Compound & Space group & Case & Theory & Remark & Result & experiment \\
\hline
VReSb4 & Cm & - & r2SCAN & - & D_calc 9.585 g/cm³; average nearest-neighbor distance 2.751 angstrom; unit-cell edge length a 9.975 angstrom; b 3.594 angstrom; lattice parameter c 8.108 angstrom; β (conventional cell) 120.3 degrees & - \\
AgBiF4 & I4_1/amd & +0.8% biaxial strain in the (001) plane & PBEsol+D3 & - & ΔE vs. the undeformed cell 0.723 meV/atom; average in-plane stress (σ_xx + σ_yy)/2 (tensile > 0) 0.984 GPa & - \\
Ti3V3C2N4 & P3m1 & - & r²SCAN+SOC & - & volume 9.2 Å³/atom & - \\
Y3Co2Ni & P4/mmm & - & SevenNet-0 (machine-learned potential) & - & volume 19.1 Å³/atom & - \\
Co2NiRu5 & I4/mmm & - & r2SCAN & without LO-TO splitting & highest-frequency Γ mode without LO–TO splitting 240 cm-1 & - \\
InGeCrF6 & P3 & - & r²SCAN+rVV10 & doubtful & bulk modulus B 21 GPa & - \\
LiICl2 & P6_3/mmc & - & PET-OMat-S (machine-learned potential) & without LO-TO splitting & highest-frequency Γ mode without LO–TO splitting 287 cm-1 & - \\
NiIn2 & Fm-3m & on the lattice of PdIn2 & r2SCAN & - & average nearest-neighbor distance 2.769 angstrom; ⟨d_NN⟩ (Ni site, 8-fold coordination) 2.769 angstrom & - \\
InAl2GaBAs5 & Cm & +3% biaxial strain in the (001) plane, other dimensions held & revPBE0 & - & theoretical E_g (direct) 1.945 eV & - \\
Ba2CuZnSn2 & P-6m2 & - & LDA+SOC & - & average DOS within approximately ±0.2 eV of the Fermi level 0.559 states/eV per atom & - \\
rock-salt CaO & Fm-3m & - & PBEsol & - & static relative permittivity 15.7 & static permittivity 11.8 (283 K, dielectric measurement at 2 MHz) \\
YZr2Cu & P4mm & - & PBEsol & - & ρλ figure of merit for basal-plane transport 10.33 10⁻¹⁶ Ω m²; ρλ along the c-axis 25.32 10⁻¹⁶ Ω m²; ν_VRH 0.294; speed of sound (longitudinal, polycrystalline) 4.505 km/s; S-wave velocity of the polycrystalline material 2.432 km/s; elastic-constant Debye temperature T_D 291.6 K & - \\
Sn2Ge2STe2Se & Pm & - & r²SCAN+rVV10 & - & unit-cell edge length a 4.725 angstrom; b 4.056 angstrom; lattice parameter c 11.45 angstrom; D_calc 5.670 g/cm³; average nearest-neighbor distance 2.652 angstrom; β (conventional cell) 90.76 degrees & - \\
KTaO3 & Pm-3m & - & HSE06 & - & theoretical E_g (direct) 4.220 eV & smallest direct gap 4.35 eV (single crystal, spectroscopic ellipsometry) \\
LiSrCuCl3F3 & P1 & - & r2SCAN & not the ground state & mean nearest-neighbour (NN) distance of chlorine for a coordination number of 2 2.387 angstrom & - \\
chalcopyrite magnesium silicon nitride & - & +3% biaxial strain in the (001) plane & r2SCAN & - & ε_zz (z normal to the (001) plane) -4.705 % & - \\
Cu8PdPt & P4/m & - & MACE-MPA-0 (machine-learned potential) & - & enthalpy of formation -0.09 eV/atom & - \\
Hg2GeSiAs4 & I-4 & -2% uniaxial strain along [001] & PBEsol & - & lowest zone-center optical phonon frequency (negative if imaginary) 22.50 cm-1 & - \\
Ag2HgGeS2Te2 & C2 & -1.5% uniaxial strain along [010] & HSE06 & - & theoretical E_g (direct) 0.752 eV & - \\
Cu2GaAlSe3S & P1 & - & RS-DDH & - & theoretical energy band gap 1.86 eV & - \\
In7Pb2 & P-31m & - & r2SCAN & without LO-TO splitting & highest-frequency Γ mode without LO–TO splitting 105 cm-1 & - \\
stannite copper magnesium tin selenide & - & - & r2SCAN & doubtful & lattice thermal conductivity (κ_xx + κ_yy + κ_zz)/3 at 300 K 4.875 W/(m·K); in-plane (⊥ c) lattice thermal conductivity at 300 K 4.961 W/(m·K); κ_L along the c axis at 300 K 4.705 W/(m·K); mean κ_lat of the monoisotopic crystal at T = 300 K 4.932 W/(m·K) & - \\
ZrV2C & Cmcm & - & PET-OMat-S (machine-learned potential) & without LO-TO splitting & highest-frequency Γ mode without LO–TO splitting 502 cm-1 & - \\
MnTe2 & P-3m1 & on the lattice of VTe2 & LDA (VWN) & - & average DOS within approximately ±0.2 eV of the Fermi level 0.733 states/eV per atom; ⟨v_F⟩ 3.808 10⁵ m/s; spin polarization near the Fermi level -11.45 %; largest on-site spin moment 2.976 Bohr magnetons & unstrained MnTe2 (cubic, Pa-3): ordered moment 5 μB (for Mn, 4.2 K) \\
In3AlAs2Sb2 & P3m1 & -2% uniaxial strain along [0001] & PBEsol & - & ΔE vs. the undeformed cell 3.347 meV/atom; uniaxial tensile stress (negative in compression) -1.784 GPa & - \\
InAl2NP2 & Imm2 & - & PBEsol & - & theoretical energy band gap 0.84 eV & - \\
Ca2OPo & P4/nmm & - & LDA & - & average electron effective mass 0.29 mₑ & - \\
KIF2 & P6_3/mmc & +3% biaxial strain in the (10-10) plane, other dimensions held & HLE17 & - & theoretical energy band gap 2.59 eV & - \\
BaCaCdTe3 & Cmcm & - & SevenNet-l3i5 (machine-learned potential) & - & volume 35.9 Å³/atom & - \\
FeGaPb & F-43m & - & PET-OMat-S (machine-learned potential) & not the ground state & enthalpy of formation 0.36 eV/atom & - \\
MgPb3S2Se2 & Pmm2 & - & PET-OMAD-S (machine-learned potential) & - & bulk modulus B 54 GPa & - \\
MgCdZn4S6 & Pmm2 & - & PBEsol & without LO-TO splitting & highest-frequency Γ mode without LO–TO splitting 401 cm-1 & - \\